DFT results

RhRu [R-3m] / PET-OMAD-S (machine-learned potential) / average volume per atom: 13.4 Å³ per atom
ordered ZnS0.5Se0.5 [P3m1] / Stillinger-Weber (force field) / average volume per atom: 21.4 Å³ per atom
Cs2Se4Te [C2/m] / GGA-PBEsol / average volume per atom: 34.5 Å³ per atom
GeSi3Sn2 [Cm] / r²SCAN / average volume per atom: 24.9 Å³ per atom
SrAg2 [Imma] / GGA-PBE / average volume per atom: 26.4 Å³ per atom; vs measured: volume = 25.57 Å³/atom (diffraction)
Al5LiO8 [Pmna] / MACE-MPA-0 (machine-learned potential) / average volume per atom: 9.1 Å³ per atom
CNTi2 [R-3m] / r²SCAN / average volume per atom: 9.8 Å³ per atom
CuTh2 [I4/mcm] / r²SCAN / average volume per atom: 25.4 Å³ per atom; vs measured: volume = 26.00 Å³/atom (diffraction)
D03 Ta3W [Fm-3m] / EAM (force field) / average volume per atom: 17.3 Å³ per atom
Ti3Ta2Ru5 [P2/m] / BLYP / average volume per atom: 15.8 Å³ per atom
In6AsP2Sb3 [P31m] / PET-OMAD-S (machine-learned potential) / average volume per atom: 30.3 Å³ per atom
Co3Pd [Imm2] / GGA-PBEsol / average volume per atom: 11.6 Å³ per atom
CdZnSe2 [R3m] / GGA-PBEsol / average volume per atom: 25.1 Å³ per atom
ordered RbCd4As1.5P1.5 [P2/m] / GGA-PBE / average volume per atom: 27.1 Å³ per atom
Co6Ge6Nb [P6/mmm] / GGA-PBEsol / average volume per atom: 12.5 Å³ per atom
K2NaNb3O9 [P3m1] / GGA-PBE / average volume per atom: 13.2 Å³ per atom
Al4AsGa4N4P3 [R3m] / MACE-MPA-0 (machine-learned potential) / average volume per atom: 16.1 Å³ per atom
MnP-type GeNi / RPBE / average volume per atom: 14.3 Å³ per atom; vs measured: volume = 13.40 Å³/atom (diffraction)
MoN [I4/mmm] / GGA-PBE / average volume per atom: 12.1 Å³ per atom; vs measured: MoN (P63mc): volume = 10.01 Å³/atom (diffraction)
Cr3S4-type FeS4Ti2 / GGA-PBE / average volume per atom: 16.3 Å³ per atom
Nb [Im-3m] / GGA-PBE / average volume per atom: 18.1 Å³ per atom; vs measured: volume = 18.07 Å³/atom (diffraction)
AsGaInN [R3m] / LDA / average volume per atom: 18.2 Å³ per atom
CaCu4Zn [Cmmm] / PET-MAD-S 1.6 (machine-learned potential) / average volume per atom: 15.1 Å³ per atom
B3GaP3Sb [R3m] / GGA-PBEsol / average volume per atom: 15.0 Å³ per atom